{"compound": "SnMgN₂", "space_group": "R3̄m", "measured": "SnMgN2 (alloy, Fm-3m): band gap 2.3 eV", "method": "HSE", "calculated least direct gap [eV]": 3.50, "density [g/cm³]": 6.40, "energy above competing phases [meV/atom]": 81}
{"compound": "LaAsO₃", "space_group": "Pm3̄m", "method": "r²SCAN+rVV10", "density [g/cm³]": 6.53, "energy above competing phases [meV/atom]": 597, "cohesive energy [eV/atom]": 5.29, "states at Fermi level [per eV per atom]": 0.19}